DFT results

With DFT (PBEsol), we obtain for Ge3C (P-4m2) a cell volume per atom of 16.9 Å³/atom.
Calculations on the (11-20) surface of trigonal NbVC (P3m1) (film thickness 7.5 Å) with DFT (PBEsol) yield an E_vac − EF of 3.50 eV.
Calculations on monoclinic Mn2Fe3 (C2/m) with MACE-MPA-0 (machine-learned potential) (remark: without LO-TO splitting) yield an ω_max(Γ) of 217 cm⁻¹.
Calculations on the (311) surface of Ni (Fm-3m) (11.4 Å film) with DFT (PBE) yield a calculated energy band gap of 0.00 eV. Measurements on bulk Ni (Fm-3m) find a band gap of 0 eV (a metal, no gap).
With DFT (PBE), we obtain for cubic ZrTa3C4 (Pm-3m) (remark: doubtful) a mean density of states in a window of roughly ±0.4 eV centred on EF of 0.317 states/eV per atom.
Calculations on orthorhombic Cu2InAl3 (Fmm2) with PET-OMat-S (machine-learned potential) yield a softest optical mode frequency at q = 0 (negative if unstable) of 94.78 cm⁻¹.
With PBE+D3(BJ), we obtain for trigonal ZrTiS4 (P-3m1) a calculated highest occupied to lowest unoccupied eigenvalue gap of 0.043 eV.
Calculations on the (001) surface of orthorhombic Cu2Zn (Cmcm) (film thickness 7.4 Å) with DFT (PBEsol) yield an E_vac − EF of 4.57 eV.
Calculations on the point defect Mo_{Hf} (q = 0) (6-fold site) in trigonal HfMoN2 (P3) (calculated in a cell of 36 atoms) with r2SCAN meta-GGA yield a mean density of states in a window of roughly ±0.4 eV centred on EF of 0.289 states/eV per atom.
With rSCAN, we obtain for the point defect V_{Ta} (q = 0) (site 1 of 3) in tetragonal Ta3Al5 (P4/mmm) (calculated in a cell of 32 atoms) a mean density of states in a window of roughly ±0.4 eV centred on EF of 0.458 states/eV per atom.
With r2SCAN meta-GGA, we obtain for the point defect V_{Sb} (q = 0) (site 3 of 6) in monoclinic In2Al2AsSb3 (Pm) (32-atom supercell, referenced to the pure elements) a formation energy E_f of 3.10 eV.
Calculations on the point defect V_{Ga} (q = 0) in spinel cadmium gallate (calculated in a cell of 28 atoms) with AM05 yield a calculated widest DOS gap near the Fermi level EF of 1.435 eV and a calculated highest occupied to lowest unoccupied eigenvalue gap of 0.000 eV. Measurements on undoped CdGa2O4 (Fd-3m) find a band gap of 3.5 eV (powder, diffuse reflectance).
Calculations on a neutral Al vacancy in YAl2 (Fd-3m) (24-atom cell) with BLYP yield a mean density of states in a window of roughly ±0.4 eV centred on EF of 0.625 states/eV per atom.
Calculations on spinel magnesium indium oxide (Fd-3m) with r2SCAN meta-GGA yield a hole effective mass (harmonic mean over directions) of 1.427 mₑ, a GH of 65.06 GPa, a VRH Young's modulus of 170.2 GPa, an elastic stiffness constant C11 of 213.7 GPa, an elastic stiffness constant C12 of 114.8 GPa and an elastic stiffness constant C44 of 78.15 GPa.
With DFT-LDA, we obtain for the (100) surface of Te8Se (C2) (14.8 Å film) an ionization potential (IP) of 4.96 eV.
Calculations on the (001) surface of orthorhombic indium (Cmce) (film thickness 7.6 Å) with DFT (PBEsol) yield a mean nearest-neighbor separation of 3.047 Å, a film thickness measured between the outermost atomic centers of 5.189 Å and a shortest nearest-neighbor distance of 3.019 Å.